First-principles data

[HSE06] wurtzite CdSe(101̄0) surface, 3.7 Å film: IP = 6.10 eV; vs expt.: CdSe (P63mc): ionisation energy 6.62 eV (photoemission)
[PBEsol] trigonal GaIn₂P₃(112̄0) surface [P3m1], 6.1 Å film: IP = 5.29 eV
[HSE06@PBE] cubic double perovskite NbYBa₂O₆(1 1 0) surface, 6.0 Å film: IP = 6.15 eV
[r²SCAN+rVV10] In2GaSb3 [Imm2], (010) surface, 13.5 Å film: IP = 4.65 eV
[HSEsol] rhombohedral ordered YSc₀.₅In₀.₅N₂(112̄0) surface [R3̄m], 8.3 Å film: IP = 3.77 eV
[AM05] trigonal ZnCd₂S₂Se(112̄0) surface [P3m1], 4.1 Å film: IP = 5.84 eV
[WC] SnSiGe2 [P3m1], (11-20) surface, 6.2 Å film, hydrogen-capped: IP = 4.95 eV
[rev-vdW-DF2] rhombohedral Sb₂SeTe₂ [R3m], isolated sheet, 2 layers (remark: doubtful): IP = 4.73 eV
[PBEsol+D3] rhombohedral ordered In₀.₅Ga₀.₅Se [R3m], isolated sheet, 2 layers (remark: doubtful): IP = 5.17 eV
[BLYP] hexagonal diamond Si [P63/mmc], (10-10) surface, 6.6 Å film, hydrogen-capped: IP = 4.56 eV
[PBEsol] PbSe, (001) film, about 9 Å thick, with Ba for the outermost Pb: IP = 3.75 eV
[RPBE] rutile HfO₂(0 0 1) surface [P4₂/mnm], 8.0 Å film: IP = 5.02 eV
[LDA] wurtzite SiC(112̄0) surface, 7.7 Å film, hydrogen-capped: IP = 5.28 eV
[PBEsol] orthorhombic ordered Ga₀.₅Al₀.₅N(0 1 0) surface [Pmc2₁], 5.4 Å film: IP = 5.87 eV
[LDA] cubic ScNaCs₂F₆(1 1 0) surface [Fm3̄m], 6.1 Å film: IP = 7.96 eV
[PBE+D3(BJ)] HfZrP2Cl2 [Pm], sheet, 1 layer (remark: doubtful): IP = 6.58 eV
[RPBE] orthorhombic In₃P₂As(0 1 0) surface [Imm2], 6.4 Å film: IP = 4.89 eV
[PBEsol] scheelite-type ZrGeO₄(0 0 1) surface, 10.5 Å film: IP = 7.53 eV
[HSE06] hexagonal ThNa₂F₆(101̄0) surface [P6̄2m], 20.7 Å film: IP = 9.39 eV
[LDA] monoclinic ordered Ge₀.₅Si₀.₅O₂(0 0 1) surface [P2₁], 21.4 Å film: IP = 8.35 eV
[PBEsol+D3(BJ)] orthorhombic ordered CdS₀.₅Se₀.₅(0 1 0) surface [Pmc2₁], 7.3 Å film: IP = 5.66 eV
[PBE] GeSb₂Se₂Te₂, neutral Se vacancy (6-fold site) in a sheet, 28-atom cell (remark: doubtful): IP = 5.70 eV
[r²SCAN+D3(BJ)] monoclinic Ga₂GeSiO₇(0 1 0) surface [Cm], 12.2 Å film: IP = 7.60 eV
[HSE06@PBE] Na₂S, thin (111)-oriented layer, about 11 Å thick, with Ag for the outermost Na: IP = 6.11 eV